DFT results

| crystal | space group | measured | method | bulk modulus K [GPa] |
|---|---|---|---|---|
| tetragonal Pb₂CsBr₅ | I4/mcm | bulk modulus = 11.5 GPa (tetragonal layered, high-pressure diffraction) | PBEsol, Reuss's bound at 300 K, on the crystal relaxed again in that | 9 |